In experiments on CuBa2O2Br (R-3m), a = 4.281, c = 29.417 Å. When CuBa2O2Br (#166) is calculated with DFT-LDA, the unit-cell parameter a is 4.236 Å, the c is 28.52 Å, the ρ is 5.060 g cm⁻³, the mean NN distance is 2.290 Å and the mean separation ⟨d⟩ between barium and its 3 closest neighbors is 2.537 Å.

We ran r2SCAN+D3(BJ) on Ta2ZrHfSe8 (#10) and found that its unit-cell parameter a is 6.281 Å, its unit-cell edge length b is 3.605 Å, its c is 12.44 Å, its ρ is 7.447 g cm⁻³, its mean NN distance is 2.612 Å and its β angle of the conventional unit cell is 90.19 degrees.

When a two-dimensional crystal of SbGaSe2S (bilayer, 0° twist, Se atop S) is calculated with PBE+D3(BJ), the unit-cell parameter a is 3.819 Å, the mean NN distance is 2.625 Å, the distance between the outermost atomic planes is 16.20 Å and the center-to-center interlayer distance is 9.873 Å.

Measurements on RuSb2 (Pnnm) find a = 5.951, b = 6.674, c = 3.179 Å (diffraction, on the paper's own axes) and a density of 9.063 g/cm³ (loellingite, 298 K). When marcasite-type RuSb2 is calculated with DFT (PBE), the unit-cell parameter a is 6.020 Å, the unit-cell edge length b is 6.741 Å, the c is 3.224 Å, the ρ is 8.748 g cm⁻³, the mean NN distance is 2.649 Å and the mean separation ⟨d⟩ between ruthenium and its 6 closest neighbors is 2.668 Å.

When a two-dimensional crystal of Cd2AsBr (180°-twisted bilayer, Cd-on-Br stacking) is calculated with PBE+D3(BJ), the unit-cell parameter a is 4.465 Å, the mean NN distance is 2.643 Å, the distance between the outermost atomic planes is 10.98 Å and the center-to-center interlayer distance is 7.123 Å.

Experiment gives AlAs (F-43m) a = 5.662 Å (sphalerite, 298 K) and a density of 3.73 g/cm³ (300 K). We ran DFT (PBE) on zinc-blende AlAs (F-43m) and found that its unit-cell parameter a is 5.732 Å, its ρ is 3.594 g cm⁻³, its mean NN distance is 2.482 Å and its mean separation ⟨d⟩ between arsenic and its 4 closest neighbors is 2.482 Å.